| formula | symmetry | system | theory | remark | result | observed |
|---|---|---|---|---|---|---|
| Y6Ir2O | No. 14 | - | r²SCAN | - | field gradient Vzz (Ir) 24.0 ×10²¹ V/m²; field gradient's asymmetry (Ir) 0.27; quadrupole coupling size (Ir) 474 MHz; highest NQR line (Ir) 240 MHz | - |
| MgCrO3 | No. 2 | - | r2SCAN + SOC | - | magnetic anisotropy constant 0.073 MJ/m³; magnetic anisotropy energy 0.022 meV per magnetic atom | - |
| BiCu3S3 | No. 19 | on the r2SCAN structure | G0W0@HSE06 | - | calculated least direct gap 2.02 eV | BiCu3S3 (P212121): smallest direct gap 1.18 eV (film, 80 K, optical absorption onset) |
| ErAu3Al7 | No. 167 | - | r²SCAN | - | field gradient Vzz (Au) -6.00 ×10²¹ V/m²; field gradient's asymmetry (Au) 0.84; quadrupole coupling size (Au) 79.4 MHz; highest NQR line (Au) 44.1 MHz | - |
| Au(111) on an YB6(111) (calcium hexaboride type) substrate | - | - | r2SCAN+rVV10 | - | contact angle 59 degrees | - |
| Ca on a ZnS(001) substrate | - | - | r2SCAN with HSE06 band edges | this method failed a lab check: a barrier's change between two contacts on one III–V crystal; this method failed a lab check: a barrier's change between two nitrides or other such compounds on Si or Ge | electron barrier 0.78 eV; hole barrier 2.58 eV | - |
| B4C(010) with a PtSi(011) overlayer | - | - | r2SCAN+rVV10 | this method failed a lab check: work of separation | work of separation 2.94 J/m² | - |
| BaCrTeO6 | No. 5 | - | r²SCAN | - | rms displacement at 298 K (Ba, a) 0.103 Å; rms displacement at 298 K (Ba, b) 0.105 Å; rms displacement at 298 K (Ba, c) 0.079 Å; rms displacement at 298 K (Cr, a) 0.076 Å; rms displacement at 298 K (Cr, b) 0.067 Å; rms displacement at 298 K (Cr, c) 0.086 Å | - |
| Ca3Pu2ZrN6 | C2/m | - | r²SCAN | - | electrons per atom (filled shells, N 2p) 4.2; band centre from the valence band top (filled shells, N 2p) -2.64 eV | - |
| Ti4AuSiC2 | No. 187 | - | r²SCAN | - | field gradient Vzz (Au) -34.7 ×10²¹ V/m²; field gradient's asymmetry (Au) 0.00; quadrupole coupling size (Au) 458 MHz; highest NQR line (Au) 229 MHz | - |
| Y6IrCu5 | No. 65 | Ir-193 Mossbauer data | r²SCAN | - | quadrupole splitting (Ir) -0.37 mm/s; field gradient Vzz (Ir) -2.35 ×10²¹ V/m²; field gradient's asymmetry (Ir) 0.27 | - |
| Sr5Ga2N4 | No. 64 | - | r²SCAN | - | net moment 0.00 μB/atom | - |
| Al(111) on B-ended ReB2(0001) (rhenium diboride structure) | - | - | r2SCAN+rVV10 | the work of adhesion missed its lab check | contact angle 32 degrees | - |
| La2RuIrP2O2 | P-4m2 | 193Ir Mössbauer spectrum | r²SCAN | - | quadrupole splitting (Ir) 2.20 mm/s; field gradient Vzz (Ir) 14.3 ×10²¹ V/m²; field gradient's asymmetry (Ir) 0.00 | - |
| Ni3Pb2Se2 shandite | - | - | r²SCAN | - | Curie temperature 15 K; mean field temperature 19 K; Curie Weiss temperature 19 K; magnon bandwidth 140 meV; spin wave stiffness 416 meV Å²; exchange stiffness 0.40 pJ/m | - |
| MgCoFeO4 | P4122 | - | r2SCAN+U | - | mean electron mass 16.00 m_e | - |
| anatase TiO2 | I41/amd | interstitial Zn | DD-RSH-CAM | further charges may be stable | classical barrier to nonradiative capture (hole capture at charge +1) 2.84 eV | - |
| SrCa2BiN | No. 123 | Bi vacancy | DD-RSH-CAM | further charges may be stable | transition level above valence band (+2/+1) 0.10 eV; transition level below conduction band (+2/+1) 0.73 eV; transition level above valence band (+1/0) 0.83 eV; transition level below conduction band (+1/0) 0.00 eV | - |
| film of a-Al0.7Sm0.3O1.5 on SiGe | - | - | r²SCAN | a learned potential made the glass; this method failed its lab check | insulator density 4.582 g/cm³; insulator's optical permittivity 3.102 | - |
| D019 WCo3 | No. 194 | - | r2SCAN + SOC | - | orbital moments (spins along [210], W) 0.012 μB; orbital moments (spins along b, W) 0.002 μB | - |
| CaCuPtO4 | No. 15 | - | r²SCAN | - | hole mass (at 9° from c) 1.8 m_e; hole mass (along b) 3.6 m_e; hole mass (at 9° from the normal to the bc plane) 4.9 m_e | - |
| ordered BeTe0.6Se0.4 | No. 119 | - | r²SCAN | - | rms displacement along one axis at 0 K (Be) 0.069 Å; rms displacement along one axis at 0 K (Te) 0.036 Å; rms displacement along one axis at 0 K (Se) 0.040 Å | - |
| Sr3Au2Sn3 | No. 63 | Au-197 Mossbauer data | r²SCAN | - | quadrupole splitting (Au) 2.02 mm/s; field gradient Vzz (Au) 18.8 ×10²¹ V/m²; field gradient's asymmetry (Au) 0.26 | - |
| MnPdAu2 | No. 123 | - | r²SCAN | - | field gradient Vzz (Au) -11.4 ×10²¹ V/m²; field gradient's asymmetry (Au) 0.00; quadrupole coupling size (Au) 151 MHz; highest NQR line (Au) 75.6 MHz | - |